{"formula": "spinel CdCr2Se4", "sg": "#227", "case": "uniaxial [111] strain of +1%", "xc": "DFT-r2SCAN", "magnetic moment per atom [μB per atom]": 0.86, "measured": "unstrained CdCr2Se4 (Fd-3m): saturation moment per atom = 0.857 μB (extrapolated to 0 K)"}
{"formula": "cubic VCo2Ge", "sg": "#225", "case": "under 12 GPa pressure", "xc": "DFT-r2SCAN", "magnetic moment per atom [μB per atom]": 0.75}
{"formula": "K2CdFeF6", "sg": "P4/mmm", "xc": "DFT-r2SCAN", "magnetic moment per atom [μB per atom]": 0.00}
{"formula": "tetragonal Mg2Fe5GeC2", "sg": "#127", "xc": "DFT-PBE", "magnetic moment per atom [μB per atom]": 0.00}
{"formula": "VSnS4", "sg": "P3m1", "case": "-2.25% biaxial strain in the (0001) plane", "xc": "LDA+U", "magnetic moment per atom [μB per atom]": 0.17}
{"formula": "monoclinic CoZnO2", "sg": "#8", "case": "biaxial ε∥ = -0.75%, (001) plane", "xc": "DFT-PBEsol", "magnetic moment per atom [μB per atom]": 0.00}
{"formula": "L10 NiFe", "sg": "P4/mmm", "case": "-0.75% uniaxial strain along [001]", "xc": "LAK", "magnetic moment per atom [μB per atom]": 1.81, "measured": "unstrained Fe0.5Ni0.5 (alloy, Fm-3m): saturation moment per atom = 1.65 μB (magnetisation)"}
{"formula": "cubic VFe2Si", "sg": "#225", "xc": "SCAN", "magnetic moment per atom [μB per atom]": 0.23}
{"formula": "tetragonal Co3Pt2Pd3", "sg": "#99", "case": "lattice parameters set to Co3Pt2Ni3 values", "xc": "DFT-PBEsol", "magnetic moment per atom [μB per atom]": 0.74}
{"formula": "antiperovskite MnFe3N", "case": "uniaxial [110] strain of -3%, laterally clamped", "xc": "DFT (LDA)", "magnetic moment per atom [μB per atom]": 1.78}
{"formula": "L12 Pt3Fe", "xc": "DFT-PBE", "remark": "not the ground state", "magnetic moment per atom [μB per atom]": 1.07, "measured": "Fe0.25Pt0.75 (alloy, Fm-3m): saturation moment per atom = 0.94 μB (4.2 K, magnetization)"}
{"formula": "monoclinic MgCo3O4", "sg": "#6", "xc": "DFT-PBEsol", "magnetic moment per atom [μB per atom]": 1.12}
{"formula": "monoclinic Hf3Ti2CrN6", "sg": "#6", "xc": "DFT-r2SCAN", "remark": "doubtful: the run may have ended in a false, metastable or unconverged electronic or spin state", "magnetic moment per atom [μB per atom]": 0.04}
{"formula": "perovskite RbMnF3", "sg": "#221", "case": "biaxial ε∥ = +0.8%, (001) plane", "xc": "DFT-r2SCAN", "magnetic moment per atom [μB per atom]": 0.00}
{"formula": "cubic Fe3Rh", "sg": "#225", "xc": "DFT-PBE", "magnetic moment per atom [μB per atom]": 2.30, "measured": "Fe0.75Rh0.25 (alloy): saturation moment per atom = 2.39 μB (0 K)"}
{"formula": "orthorhombic MnCoF4", "sg": "#65", "case": "uniaxial [100] strain of -1.6%", "xc": "DFT-PBEsol", "magnetic moment per atom [μB per atom]": 0.33}
{"formula": "cubic Ni2AlO4", "sg": "#227", "xc": "DFT-r2SCAN", "magnetic moment per atom [μB per atom]": 0.43}
{"formula": "hexagonal NiCoIn", "sg": "#194", "xc": "RPBE", "magnetic moment per atom [μB per atom]": 0.48}
{"formula": "L21 MnFe2Al", "case": "uniaxial [110] strain of +2.4%", "xc": "DFT-PBEsol", "remark": "not the ground state", "magnetic moment per atom [μB per atom]": 0.51, "measured": "unstrained MnFe2Al (Fm-3m): saturation moment per atom = 0.3425 μB (2 K, spontaneous magnetization)"}
{"formula": "orthorhombic MgFeF4", "sg": "#65", "case": "uniaxial [001] strain of -1.5%", "xc": "B3LYP", "magnetic moment per atom [μB per atom]": 0.67}
{"formula": "tetragonal IrCo4", "sg": "#139", "xc": "DFT-PBEsol", "remark": "doubtful", "magnetic moment per atom [μB per atom]": 1.19}
{"formula": "rhombohedral Cu3Zn2O5", "sg": "#166", "xc": "DFT (LDA)", "magnetic moment per atom [μB per atom]": 0.00}
{"formula": "La3CoNi2", "sg": "Pnma", "xc": "DFT-PBE", "magnetic moment per atom [μB per atom]": 0.00}
{"formula": "CsCl-type CoFe", "case": "under 15 GPa pressure", "xc": "DFT-r2SCAN", "magnetic moment per atom [μB per atom]": 2.36, "measured": "CoFe (Pm-3m) at ambient pressure: saturation moment per atom = 2.4 μB (nearly complete atomic order)"}
{"formula": "NiCu", "sg": "Pm-3m", "xc": "DFT-PBEsol", "magnetic moment per atom [μB per atom]": 0.09}
{"formula": "hexagonal Li6CoPb2", "sg": "#189", "xc": "DFT (LDA)", "magnetic moment per atom [μB per atom]": 0.11}
{"formula": "tetragonal MnCoNi4Al4", "sg": "#99", "xc": "DFT-PBE", "magnetic moment per atom [μB per atom]": 0.45}
{"formula": "orthorhombic MgMn2V2O8", "sg": "#38", "xc": "DFT-r2SCAN", "magnetic moment per atom [μB per atom]": 0.00}
{"formula": "tetragonal ordered ScVGe0.5Si0.5", "sg": "#99", "xc": "DFT-PBEsol", "magnetic moment per atom [μB per atom]": 0.13}
{"formula": "tetragonal ordered EuS0.5Te0.5", "sg": "#123", "xc": "PW91", "magnetic moment per atom [μB per atom]": 3.49}
{"formula": "cubic CoCu2", "sg": "#225", "xc": "DFT-r2SCAN", "magnetic moment per atom [μB per atom]": 0.70}
{"formula": "rhombohedral MgCoO2", "sg": "#166", "xc": "DFT-PBE", "magnetic moment per atom [μB per atom]": 0.75}